DFT results

compound	space group	case	measured	functional	result
Zr2Pd2Ag2InAl	P-4m2	-	-	WC	density of states within about 0.4 eV of the Fermi level 0.428 states/eV per atom
C3 Nb3 Ta2 Ti1	R3	Zr replacing Ti, 1 in 4	-	PBEsol	density of states within about 0.4 eV of the Fermi level 0.562 states/eV per atom
N3 Ti2 Zr1	I4/mmm	-	-	vdW-DF2	density of states within about 0.4 eV of the Fermi level 0.431 states/eV per atom
Ba4 Ge1 P1	Fddd	Si replacing Ge, 1 in 4	-	r²SCAN	density of states within about 0.4 eV of the Fermi level 0.522 states/eV per atom
Y5Ge3	P63/mcm	Li substituting for Ge, 8.33% Li	-	SCAN	density of states within about 0.4 eV of the Fermi level 0.655 states/eV per atom
Fe1 Ge1 Sc2 Si1	Imm2	-	-	r2SCAN+rVV10	density of states within about 0.4 eV of the Fermi level 0.613 states/eV per atom
full-Heusler Co2FeSi	-	-	ordered moment 2.6 μB (L2_1 full Heusler, for Fe, 300 K, XMCD at L2)	LDA	density of states within about 0.4 eV of the Fermi level 1.220 states/eV per atom; spin polarisation near the Fermi level -65.81 %; largest spin moment on one atom 2.554 μB
Ir3 Mg2 Zr1	P2/m	-	-	r2SCAN+SOC	density of states within about 0.4 eV of the Fermi level 0.307 states/eV per atom
Al1 Ni5 Pt6	C2/m	-	-	r²SCAN	density of states within about 0.4 eV of the Fermi level 0.894 states/eV per atom; spin polarisation near the Fermi level -55.02 %; largest spin moment on one atom 0.904 μB
Hf3Zr4TiN8	Cm	neutral Hf vacancy (site 3 of 3), 48-atom cell	-	r2SCAN+SOC	density of states within about 0.4 eV of the Fermi level 0.293 states/eV per atom
LaMnSiN	P4/nmm	Zn substituting for Mn, 1 in 8	-	HSE06	density of states within about 0.4 eV of the Fermi level 0.288 states/eV per atom; spin polarisation near the Fermi level -27.67 %; net spin moment of the cell 24.44 μB; largest spin moment on one atom 3.599 μB
Mg1 Ru2 Ta1	Fm-3m	-	-	LAK	density of states within about 0.4 eV of the Fermi level 0.699 states/eV per atom